Calculated properties

1. O2Zr (P4_2/nmc), ISPIN = 1: DFT (r2SCAN) volume 11 Å³/atom; vs lab value: O2Zr (P42/nmc): volume = 11.13 Å³/atom (diffraction)
2. Cu3GdO3 (P2/c): r²SCAN+rVV10 energy of formation -1.6 eV/atom
3. O6V3Zn (Pc): r²SCAN+U bulk modulus 187 GPa
4. K2Po4Rb2Zr (P4/nmm): DFT (r2SCAN) (remark: the magnetic order is undecided) largest atomic moment 0.25 μB, magnetisation 0.01 T, size of the spin polarisation at Fermi level 30 %, lead of parallel spins over the best other order 2 meV per magnetic atom